DFT results

Formula  Symmetry  Case  Theory  Remark  Theoretical minimum direct band gap [eV]  lab value
In₂Te₅  I4/m  +0.75% uniaxial strain along [001]  PBE+D3(BJ)+SOC  -  0.825  -
MgZnTe2  P-4m2  +2% biaxial strain in the (001) plane  HSE06@PBE  -  2.240  -
MgSe₂Zn  P6₃mc  +1.2% biaxial strain in the (0001) plane  GLLB-SC  -  2.939  -
C₂SiTi  P3m1  -  DFT (LDA)  -  1.288  -
ScIn2AlO6  R3  +1% uniaxial strain along [0001]  RPBE  -  2.778  -
BiNaS₂  R-3m  -  PBE+D3(BJ)  -  1.582  BiNaS2 (alloy, Fm-3m): band gap = 1.4 eV (nanostructure, optical absorption)
Cs2PdC2  P-3m1  at 2 GPa  GW (G₀W₀@LDA)  -  2.511  -
As₄GaSc₃  P3m1  -  hybrid DFT (HSE06)  doubtful: the k-points may have missed a band edge, or a crossing of bands  0.385  -
NbO₈Rb₃  I-42m  -  DFT-PBEsol  -  2.966  -
Au₃S₂Tl  C2/m  on the lattice of KAu3S2  r²SCAN+rVV10  -  1.148  -
O₃SrTi  R3m  -  DFT-PBEsol  -  2.298  O3SrTi (cubic perovskite): smallest direct gap = 3.75 eV (Γ-Γ)
goethite (FeHO₂)  -  -  r²SCAN+rVV10  -  1.448  -
SiGe  Cm  -  GW (G₀W₀@PBE)  doubtful: the step to a band edge, which was taken from another method's bands, may not hold here  0.863  -
Mg₃O₈Zn₅  Pm  -  DFT-PBEsol  -  1.504  -
O₂Ti  P3₂21  -  hybrid DFT (HSE06)  -  5.040  O2Ti (anatase, I41/amd): smallest direct gap = 3.98 eV (experiment quoted from earlier work)
HfO₉Pb₃Zr₂  Cmmm  -  PBE0@PBE  -  4.199  -
Ga2PAs  P3m1  at 1.5 GPa  GW (G₀W₀@PBEsol)  -  1.595  GaP0.5As0.5 (alloy, F-43m): smallest direct gap = 2.04 eV (polycrystal, 1e+17 carriers per cm³, 300 K, electroreflectance)
BaO₃Ti  Pm-3m  on the lattice of PbTiO3  GW (G₀W₀@PBE)  -  3.279  unstrained BaO3Ti (Pm-3m): band gap = 3.41 eV (thermal gap from high-temperature equilibrium conductivity (above 600 C), conductivity minimum vs PO2)
Ge₅STe₄  I4/mmm  -  DFT-PBE  doubtful: the gap is so narrow that the bands may be crossed or inverted  0.086  -
Al₂AsSb  Pmn2₁  -  DFT (LDA)  -  0.791  -
AlGa₂InN₆Y₂  P1  -0.75% uniaxial strain along [001]  DFT (LDA)  -  2.462  -
Pb₂STe  Pmm2  -3% biaxial strain in the (100) plane  DFT (r2SCAN)  -  0.714  -
In2AlAs3  P3m1  -  GW (G₀W₀@PBE)  -  0.837  -
S₂W  -  sheet  DFT-PBEsol  -  1.944  -
Al2Te3  R3  -  GW (G₀W₀@PBE)  -  1.707  Al2Te3 (wurtzite, P63mc): optical gap = 2.2 eV (300 K)
La2PbS4  I-42d  -  DFT-PBE  -  2.266  -
MgSe  F-43m  on the lattice of MgS  HSE06@PBE  -  4.183  unstrained MgSe (zinc blende, F-43m): band gap = 4.05 eV (300 K)
h-BN  P6₃/mmc  at 3 GPa  GW (G₀W₀@PBE)  -  4.854  BN (hexagonal (h-BN), P63/mmc): smallest direct gap = 6.4 eV (film, 300 K, photocurrent spectroscopy)
α-cristobalite GeO2  P41212  +1% uniaxial strain along [110]  PBE0@PBE  -  6.071  unstrained GeO2 (rutile, P42/mnm): band gap = 4.68 eV (10 K, optical absorption)
Sb2SeTe2  -  sheet, -1.5% biaxial strain in its plane  PW91  -  0.893  -
BaSrSnTiO6  Pmmm  -  GLLB-SC  -  5.151  -
O₈SiSnZr₂  P-42m  at 7.5 GPa  DFT-PBE  -  2.501  -